PBE gives CuAu-ordered InGaSb2 (P-4m2) (+1% biaxial strain in the (001) plane) a mean atomic volume of 34.0 Å³/atom.

WC predicts that Ti3Cu (Pm-3n) has a mean atomic volume of 15.0 Å³/atom. In experiments on Ti3Cu (P4/mmm), the volume is 15.53 Å³/atom (diffraction).